[N12] CuInSe2 (P3m1): Debye characteristic temperature from elastic data = 208.5 K [lab value: CuInSe2 (I-42d): Debye temperature = 222 K]
[DFT-PBEsol] tetragonal Cu4IrPd3 (P4/mmm): DOS near E_F (about ±0.2 eV) = 0.972 states/eV per atom, Hill shear modulus = 60.87 GPa, isotropic Young's modulus in the Voigt–Reuss–Hill (VRH) scheme = 166.1 GPa, C11 = 287.2 GPa, C12 = 151.5 GPa, C13 = 186.1 GPa
[DFT-r2SCAN] cubic MgPtSi (F-43m) (remark: without LO-TO splitting): ω_max(Γ) = 308 cm^-1
[SevenNet-l3i5+D3(BJ) (machine-learned potential)] triclinic Br3ClS4TiZr (P1): K_0 = 25 GPa
[PET-MAD-S 1.6 (machine-learned potential)] rhombohedral CGaHf2 (R-3m): E_f = -0.85 eV per atom
[DFT-PBEsol] monoclinic PbSe3TeZn3 (Pm): K_0 = 42 GPa
[DFT-r2SCAN] rhombohedral In5N4P (R3m) (remark: without LO-TO splitting): ω_max(Γ) = 568 cm^-1
[vdW-DF-C09] tetragonal Cu4Pd (I4/m), uniaxially strained by +0.75% along [001]: V/N = 12.0 Å^3/atom [lab value: unstrained Cu4Pd (P42/m): volume = 12.44 Å³/atom (diffraction)]
[DFT-r2SCAN] rhombohedral Al7As3P2Sb2 (R3m), (10-10)-plane biaxial strain: -3%: lowest zone-center optical phonon frequency (negative if imaginary) = 35.72 cm^-1
[HSE12s] Li2MgZn (Fm-3m) (remark: without LO-TO splitting): ω_max(Γ) = 342 cm^-1
[DFT-PBEsol] ScIn2N3 (P-3m1), -1.5% biaxial strain in the (0001) plane: energy difference ΔE with respect to the unstrained lattice = 7.676 meV/atom, mean biaxial stress (tension positive) = -6.696 GPa
[r²SCAN+rVV10] rhombohedral As7BGa5In (R3m), uniaxially strained by +1.5% along [0001]: V/N = 22.2 Å^3/atom
[HSE06+BSE] wurtzite GaN (P63mc): n(589 nm) with excitonic effects = 2.492 [lab value: refractive index = 2.33 (wurtzite, visible range)]
[DFT-PBEsol] cubic AlCo2Ga (Fm-3m): V/N = 11.3 Å^3/atom
[r²SCAN+SOC] orthorhombic Au2Nb5Ta3 (Amm2) (remark: doubtful: it includes the strain energy of another functional's geometry): mixing energy relative to Ta4Au and Nb4Au in the Fmmm structure = -4.011 meV/atom
[DFT-r2SCAN] tetragonal Al2InNP2 (I-4m2), uniaxially strained by -3% along [001]: strain averaged over the two transverse directions = 0.946 %
[mBEEF] orthorhombic NbO4Ti (Cmmm): DOS near E_F (about ±0.2 eV) = 0.532 states/eV per atom
[DFT-PBEsol] orthorhombic HgPb3S2Se2 (Pmm2): computed E_g = 0.00 eV
[DFT (LDA)] orthorhombic Ni3Rh2 (Immm), (100)-plane biaxial strain: -1%: net spin moment = 0.00 μ_B/atom
[DFT-PBEsol] rhombohedral GeNi2SiTi2 (R3m): V/N = 14.3 Å^3/atom
[BLYP] rhombohedral AlCuO6Sn2 (R3): E_f = -1.70 eV per atom
[HSE06+D3(BJ)] trigonal HfMo3S5Te3 (P3m1): net spin moment = 0.07 μ_B/atom
[DFT-HSE06] trigonal Se2TeZn3 (P3m1): computed lowest direct bandgap = 1.474 eV, harmonic mean of the directional hole effective masses = 0.285 m0
[evGW0@r²SCAN] MgAl4As4Se (R3m): computed lowest direct bandgap = 2.894 eV